{"compound": "ZrTaCSn", "space_group": "P3m1, No. 156", "system": "P3m1 ordering, 33% unlike pairs", "method": "LAK", "remark": "doubtful: it includes the strain energy of another functional's geometry", "enthalpy of formation [eV per atom]": -0.53}
{"compound": "In₄GeSb₂Te", "space_group": "I4̄2m, No. 121", "method": "SG4", "Voigt–Reuss–Hill shear modulus [GPa]": 19.09, "polycrystalline Young's modulus (Hill) [GPa]": 49.83, "elastic stiffness constant C11 [GPa]": 58.92, "elastic stiffness constant C12 [GPa]": 34.55, "elastic stiffness constant C13 [GPa]": 33.90, "elastic stiffness constant C33 [GPa]": 60.22}
{"compound": "La2RhPt3Pb4", "space_group": "P-4m2", "method": "DFT-r2SCAN", "enthalpy of formation [eV per atom]": -0.62}
{"compound": "orthorhombic tridymite (SiO2)", "space_group": "C2221", "system": "-1% uniaxial strain along [100]", "method": "WC", "strain-induced change in total energy [meV/atom]": 0.188, "stress along the uniaxial loading direction (positive for tension) [GPa]": -0.459}
{"compound": "C₆H₇N₃O₃", "space_group": "P2₁/c, No. 14", "system": "-0.8% (001) biaxial strain", "method": "r2SCAN+D3(BJ)", "strain-induced change in total energy [meV/atom]": 0.134, "avg. in-plane stress (+ = tension) [GPa]": -0.298}
{"compound": "Sc₄P₂Se₃", "space_group": "C2/m, No. 12", "method": "SevenNet-0 (machine-learned potential)", "bulk modulus K [GPa]": 45}
{"compound": "Au2CuIn", "space_group": "I4/mmm", "method": "r2SCAN+SOC", "remark": "doubtful: it includes the strain energy of another functional's geometry", "enthalpy of formation [eV per atom]": -0.11}
{"compound": "SrTaNO₂", "space_group": "Pmc2₁, No. 26", "system": "uniaxial strain ε = -2% along [010]", "method": "DFT-r2SCAN", "calculated smallest direct gap [eV]": 1.564, "measured": "unstrained SrTaNO2 (alloy, I4/mcm): band gap = 2.2 eV"}
{"compound": "CoVO₄", "space_group": "P2/c, No. 13", "method": "DFT-r2SCAN", "D_calc [g/cc]": 5.351, "mean distance to the closest neighbouring atom [Å]": 1.830, "unit-cell edge length a [Å]": 4.259, "lattice constant b [Å]": 5.347, "lattice constant c [Å]": 4.739, "angle between the a and c axes of the conventional cell [degrees]": 90.34}
{"compound": "ordered ZnS₀.₇₅Se₀.₂₅", "space_group": "P4̄m2, No. 115", "method": "DFT-r2SCAN", "bulk modulus K [GPa]": 76}
{"compound": "Cs3FeS4", "space_group": "I4/mmm", "method": "DFT-HSE06", "remark": "not the ground state", "volume [Å³/atom]": 36.5}
{"compound": "TiV₂CrN₄", "space_group": "Cmmm, No. 65", "method": "DFT-HSE06", "remark": "doubtful", "DOS within ~0.2 eV of EF [states/eV per atom]": 0.091, "spin polarization ratio near the Fermi energy [%]": 26.17, "max. atomic spin moment ms [μ_B]": 2.542}
{"compound": "ZrTiMoCo", "space_group": "P4mm", "method": "DFT-PBEsol", "total magnetic moment per atom [μB per atom]": 0.09}
{"compound": "C₅H₄O₃", "space_group": "P2₁/c, No. 14", "system": "at p = 2 GPa", "method": "r2SCAN+D4", "me* [m₀]": 2.50}
{"compound": "ordered Cs₁.₅Na₀.₅S", "space_group": "P4̄m2, No. 115", "method": "HLE16", "hole effective mass (harmonic mean over directions) [m₀]": 3.466}
{"compound": "Ca₅PdCu₄", "space_group": "P4/mmm, No. 123", "system": "at the lattice parameters of Ca₅PdAg₄", "method": "DFT (LDA)", "DOS within ~0.2 eV of EF [states/eV per atom]": 0.633}
{"compound": "V₃Cr₃Sb₂", "space_group": "R32, No. 155", "method": "SevenNet-l3i5 (machine-learned potential)", "bulk modulus K [GPa]": 192}
{"compound": "Ca3Au2Hg2Sb4", "space_group": "P-3m1", "method": "DFT-PBEsol", "volume [Å³/atom]": 26.1}
{"compound": "CuPN2", "space_group": "I-42d", "system": "-2.4% uniaxial strain along [001], other dimensions held", "method": "HSE06+BSE", "spectral reflectance at 589 nm [%]": 17.20, "refractive index at 589 nm": 2.417}
{"compound": "VHf₃S₄Te₄", "space_group": "P3m1, No. 156", "system": "shear strain of +1.2% between the [112̄0] and [0001] directions", "method": "r2SCAN+rVV10", "total magnetic moment per atom [μB per atom]": 0.10}
{"compound": "BeCd₃SeTe₃", "space_group": "Amm2, No. 38", "method": "DFT-HSE06", "calculated smallest direct gap [eV]": 1.758, "hole effective mass (harmonic mean over directions) [m₀]": 0.268}
{"compound": "Ag₂HgSiS₄", "space_group": "Pmn2₁, No. 31", "method": "WC", "hole effective mass (harmonic mean over directions) [m₀]": 0.818}
{"compound": "Zr4BN3", "space_group": "Pm-3m", "system": "at 8 GPa", "method": "DFT-PBEsol", "calculated band gap Eg [eV]": 0.00}
{"compound": "Ta3VMoC5", "space_group": "Cm", "method": "DFT-r2SCAN", "D_calc [g/cc]": 11.72, "mean distance to the closest neighbouring atom [Å]": 2.143, "unit-cell edge length a [Å]": 9.817, "lattice constant b [Å]": 4.385, "lattice constant c [Å]": 6.958, "angle between the a and c axes of the conventional cell [degrees]": 134.8}